Computed values

| Formula | Space group | Case | Functional | Remark | Result | expt. |
|---|---|---|---|---|---|---|
| HfNbGe2O8 | I-4m2, tetragonal | - | MACE-MPA-0 (machine-learned potential) | - | heat of formation -2.46 eV atom⁻¹ | - |
| Ca3Pb | Pm-3m, cubic | +1.6% strain along the [001] axis, no transverse cell relaxation | GGA-PBEsol | - | average vF 2.444 10⁵ m/s; strain energy per atom 1.293 meV per atom; uniaxial stress σ (positive in tension) 0.828 GPa | - |
| ordered Pd2Ge0.5Si0.5 | P-6m2, hexagonal | - | SCAN | - | calculated band-gap energy 0.00 eV | - |
| LuF3 | P-3m1, trigonal | uniaxial [0001] strain of -3.6% | LDA | without LO-TO splitting | top zone-centre optical mode 587 cm⁻¹ | unstrained LuF3 (Pnma): highest zone-centre phonon 528 cm⁻¹ (295 K, polarized Raman) |
| Ge5Si | I-4m2, tetragonal | - | PET-MAD-S 1.6 (machine-learned potential) | - | mean atomic volume 22.4 Å^3/atom | - |
| TiSi2O6 | C2, monoclinic | external pressure of 10 GPa | HSE | - | calculated smallest valence-to-conduction band gap at the same k-point 6.276 eV | - |
| In2GeSiO7 | Cm, monoclinic | - | PBE+D3(BJ) | - | electron band mass 0.30 mₑ | - |
| MoAsF | R3m, rhombohedral | uniaxial [1-100] strain of +1.5% | rVV10 | doubtful | electron band mass 1.07 mₑ | - |
| dhcp Pd | - | - | GGA-PBEsol | - | frequency of the lowest Γ-point optical mode (negative values denote imaginary frequencies) 54.43 cm⁻¹ | - |
| HfO2 | P42/nmc | -1% biaxial strain in the (001) plane | HSE06@PBE | - | calculated band-gap energy 6.45 eV | unstrained HfO2 (phase not stated): band gap 5.5 eV (bulk) |
| Zn3MoN4 | P21, monoclinic | - | GLLB-SC | - | calculated band-gap energy 1.13 eV | - |
| BaSrZrTiO6 | Pmmm | -1.6% uniaxial strain along [010] | GGA-PBE | - | electron band mass 0.62 mₑ | - |
| CrOsHgZn | P4mm, tetragonal | external pressure of 8 GPa | GGA-PBEsol | - | density of states within about 0.2 eV of the Fermi energy 0.903 states/eV per atom; average vF 2.650 10⁵ m/s; near-EF spin polarization 50.21 %; largest local spin magnetic moment μ_spin 2.908 μB | - |
| MgAgP | Pnma | +1.5% biaxial strain in the (001) plane | CHGNet 0.3.0+D3(BJ) (machine-learned potential) | - | frequency of the lowest Γ-point optical mode (negative values denote imaginary frequencies) 51.33 cm⁻¹ | - |
| Ba2TiSnO6 | Amm2, orthorhombic | - | optB88-vdW | doubtful | mh* (harmonic average over directions) 1.299 mₑ | - |
| MgTe3 | P-421m, tetragonal | -3% isotropic strain within the (001) plane | PET-MAD-S 1.6 (machine-learned potential) | without LO-TO splitting | top zone-centre optical mode 264 cm⁻¹ | - |
| PbMg2Se3 | P-3m1 | - | LDA (VWN) | - | calculated smallest valence-to-conduction band gap at the same k-point 1.099 eV | - |
| CuGaSiO4 | Cc, monoclinic | - | SevenNet-l3i5 (machine-learned potential) | doubtful: it relaxed to a cell whose proportions differ from the given one's by over 8% | mean atomic volume 11.7 Å^3/atom | - |
| LaSi2NbO8 | I-4m2, tetragonal | +0.75% isotropic strain within the (001) plane | PET-OMat-S (machine-learned potential) | - | mean atomic volume 12.3 Å^3/atom | - |
| LaScO3 | P3m1, trigonal | - | GGA-PBE | - | heat of formation -3.32 eV atom⁻¹ | - |
| SnGeSi4N8 | R3m | - | GFN1-xTB (tight binding) | - | mean atomic volume 9.5 Å^3/atom | - |
| EuPdAgAs2 | P4/nmm | - | GGA-PBE | doubtful | density of states within about 0.2 eV of the Fermi energy 0.766 states/eV per atom; near-EF spin polarization 54.99 % | - |
| Sc2InAlN4 | Cm, monoclinic | - | PBEsol0 | - | calculated smallest valence-to-conduction band gap at the same k-point 3.357 eV | - |
| Ag | Fm-3m | - | LDA | - | average vF 14.40 10⁵ m/s; Hill shear modulus 38.91 GPa; E_VRH 106.5 GPa; single-crystal elastic constant C11 162.7 GPa; single-crystal elastic constant C12 121.5 GPa; single-crystal elastic constant C44 59.53 GPa | shear modulus 27 GPa (isotropic), Young's modulus 83 GPa (bulk reference value), C11 120 GPa (fcc, single crystal, 298 K), C12 94 GPa (fcc, single crystal, 300 K), C44 45.5 GPa (fcc, single crystal) |
| fcc Nb | - | - | AM05 | - | mean atomic volume 18.0 Å^3/atom | Nb (Im-3m): volume 18.07 Å³/atom (diffraction) |
| Sc2InN3 | Immm, orthorhombic | uniaxial [100] strain of -3.6% | GGA-PBE | - | lattice constant a 3.133 angstrom; b 4.639 angstrom; unit cell dimension c 9.713 angstrom; mass per unit volume 5.806 g/cm³; mean nearest-neighbour (NN) spacing 2.222 angstrom; shortest In nearest-neighbour distance 2.315 angstrom | - |
| Ge2Si | C2/m, monoclinic | (001)-plane biaxial strain: +1%, cell clamped out of plane | GGA-PBEsol | - | mean nearest-neighbour (NN) spacing 2.405 angstrom; shortest Si nearest-neighbour distance 2.368 angstrom; longest Si–X distance (X = first-shell neighbor) 2.430 angstrom | - |
| Ba2PCl | R-3m, rhombohedral | uniaxial [1-100] strain of +4.5% | LDA | doubtful | average electronic part of the relative permittivity 6.495; static refractive index n(0) averaged over directions 2.549 | - |
| GeZr2O6 | C222, orthorhombic | - | GGA-PBE | - | electron band mass 0.72 mₑ | - |
| CaMg2Bi2 | P-3m1, trigonal | uniaxial [0001] strain of +3% | GGA-PBEsol | - | calculated band-gap energy 0.57 eV | - |
| BaPtSi3 | I4mm, tetragonal | uniaxial [001] strain of -1% | PET-MAD-S 1.6 (machine-learned potential) | - | mean atomic volume 19.6 Å^3/atom | - |
| Fe12Co9Ga2B6 | Fm-3m, cubic | - | GGA-PBE | - | heat of formation -0.21 eV atom⁻¹ | - |